Computed values

| Crystal | Symmetry | System | Method | Calculated band gap [eV] | measured |
|---|---|---|---|---|---|
| tetragonal LaTiSi | P4/nmm | - | HSE06 hybrid DFT | 0.0 | - |
| B1 BaTe | - | P = 1 GPa | GW (G0W0@PBE) | 2.4 | - |
| fluorite-type SnO2 | Fm-3m | - | HSE06 hybrid DFT | 1.8 | SnO2 (rutile, P42/mnm): band gap = 3.59 eV (direct forbidden) |
| K2PdS3 | C2/m | - | optPBE-vdW | 0.7 | - |
| rhombohedral ZnSiN2 | R-3m | - | GGA-PBEsol | 2.2 | - |
| tetragonal Pt2NiAl | P4/mmm | - | optPBE-vdW | 0.0 | - |
| orthorhombic Mo2PtB2 | Immm | - | HSE06 hybrid DFT | 0.0 | - |
| orthorhombic GeSi3O8 | Cmmm | - | HSE06 hybrid DFT | 6.2 | - |
| tetragonal SrHfO3 | I4/mcm | +3% biaxial strain in the (100) plane | HISS | 6.2 | unstrained SrHfO3 (cubic perovskite, Pm-3m): band gap = 6.1 eV |
| hexagonal FeGa2Si | P63/mmc | under biaxial strain of -2.4% in the (0001) plane | HISS | 0.0 | - |
| Zn2PN3 | Cmc21 | +1% uniaxial strain along [100] | DD-RSH-CAM | 4.9 | unstrained Zn2PN3 (Cmc21): band gap = 3.7 eV (powder, diffuse reflectance) |
| AgInTe2 | I-42d | +2.25% uniaxial strain along [110], other dimensions held | r2SCAN meta-GGA | 0.5 | unstrained AgInTe2 (chalcopyrite, I-42d): band gap = 0.96 eV |
| monoclinic CdHg3Se2STe | Cm | - | HSE06 hybrid DFT | 0.3 | - |
| tetragonal AuAlSe2 | I-42d | - | HSE06 hybrid DFT | 1.1 | - |
| orthorhombic PdTeSe | Pmn21 | - | sX-LDA | 0.0 | - |
| monoclinic BaCaPtO3 | C2/m | using the BaSrPtO3 cell parameters | DD-PBE0+SOC | 2.2 | - |
| trigonal HgBe7S5Se3 | P3m1 | - | optB86b-vdW | 1.2 | - |
| monoclinic Ca2Pb3O8 | C2/m | - | HSE06 hybrid DFT | 2.6 | - |
| rhombohedral ScInN2 | R3m | +0.75% [0001] uniaxial strain | r2SCANh | 2.2 | - |
| cubic CsRbTe | F-43m | - | HSE06 hybrid DFT | 2.6 | - |
| NiAs-type PtSn | P63/mmc | - | TPSS | 0.0 | band gap = 0 eV (B8_1, a metal, no gap) |
| triclinic InGa3Al2P2As4 | P1 | - | HSE06 hybrid DFT | 1.9 | - |
| CdIn2GeSb3As | Cm | - | GGA-PBEsol | 0.0 | - |
| tetragonal Pd2Cu2InSn | I4mm | - | HSE06 hybrid DFT | 0.0 | - |